First-principles data

Compound  Space group  Case  experimental value  Theory  Remark  Result
Mg₃Cd₃SeTe₅  P3m1, trigonal  -  -  GGA-PBE  -  cell volume per atom 34.1 Å^3/atom
Zr₃Cl₄F₂  -  nanosheet, in-plane uniaxial ε = -1.5%, ⊥ shortest lattice translation  -  GGA-PBEsol  -  EA 2.99 eV
2H-SiC  -  under uniaxial strain of -0.5% in the [0001] direction  unstrained SiC (3-layer polytype, F-43m): highest zone-centre phonon = 795 cm⁻¹ (Raman)  PET-OMAD-S (machine-learned potential)  without LO-TO splitting  highest Γ-point phonon frequency 845 cm-1
Cs₂CuScBr₆  P4/mmm, tetragonal  -  -  PET-OMAD-S (machine-learned potential)  -  formation energy from the elements -1.55 eV/atom
rocksalt NaI  -  -  static permittivity = 7.28 (NaCl type)  DFT-LDA  -  ε(0) 6.9
PNiSe3  C2/m  at 4.5 GPa  -  DFT-LDA  -  cell volume per atom 17.8 Å^3/atom
InAlAsSb  Ima2, orthorhombic  Cm-ordered  -  GGA-PBEsol  -  cell volume per atom 28.5 Å^3/atom
W₂SSe₃  P-3m1, trigonal  1.5 GPa  -  PET-OMat-S+D3(BJ) (machine-learned potential)  -  cell volume per atom 18.8 Å^3/atom
NiCuAl₃  P3m1, trigonal  -  -  PET-OMat-S (machine-learned potential)  -  cell volume per atom 14.2 Å^3/atom
CoNi₂Cu₂  R3m, rhombohedral  -  -  DFT-LDA  -  magnetic moment 0.41 μ_B/atom
Mo₃WTe₈  Imm2, orthorhombic  -  -  GGA-PBE  -  calculated direct gap E_g,dir 0.997 eV
IrCoNiSi₆  I4mm, tetragonal  -  -  MACE-MPA-0 (machine-learned potential)  -  formation energy from the elements -0.46 eV/atom
WCu  P4/nmm, tetragonal  -1.6% equibiaxial strain in (100)  -  GGA-PBEsol  -  cell volume per atom 13.7 Å^3/atom
Ge₃Sn₃N₈  Pm, monoclinic  -  -  HSE06@PBE  -  calculated direct gap E_g,dir 1.685 eV
Mn₂SbPb  P-6m2, hexagonal  -  -  GGA-PBE  -  magnetic moment 1.63 μ_B/atom
CdZn3O4  -  sheet  -  RPBE  -  calculated energy band gap 1.28 eV
Sb₂S₂Te  I4₁md, tetragonal  cell parameters taken from Ga₂S₂Te  -  GGA-PBE  -  DOS within ~0.2 eV of E_F 0.623 states/eV per atom
rutile WO₂  P4₂/mnm, tetragonal  -  -  r2SCAN meta-GGA  -  DOS within ~0.2 eV of E_F 0.270 states/eV per atom; Hill-averaged shear modulus G_H 164.7 GPa; polycrystalline Young's modulus (Hill) 421.3 GPa; second-order elastic constant C11 470.1 GPa; second-order elastic constant C12 350.4 GPa; second-order elastic constant C13 168.0 GPa
Li₂W₂O₇  P-1, triclinic  -2% equibiaxial strain in (001)  unstrained Li2W2O7 (P-1): volume = 12.26 Å³/atom (diffraction)  optB88-vdW  -  cell volume per atom 12.2 Å^3/atom
CuCo₂AlO₄  C2/m, monoclinic  -  -  GGA-PBE  -  shortest bond length from Cu to its first coordination sphere 1.914 Å; maximum first-shell Cu–neighbour separation r_max 1.914 Å
MgZnAsF  P-6m2, hexagonal  -  -  PBE+D3  -  lowest optical-branch frequency at the BZ center (negative for an imaginary mode) -88.24 cm-1
alpha-quartz SiO2  P3221  +1% biaxial strain in the (0001) plane  unstrained SiO2 (P3121): volume = 12.58 Å³/atom (diffraction)  GGA-PBE  -  cell volume per atom 12.8 Å^3/atom
CsTlBr₃  Pm-3m, cubic  under uniaxial strain of +3% in the [110] direction  -  DFT-LDA  -  DOS within ~0.2 eV of E_F 0.248 states/eV per atom
WMoIrAg  Pmm2, orthorhombic  -  -  GGA-PBE  doubtful: it includes the strain energy of another functional's geometry  formation energy from the elements 0.23 eV/atom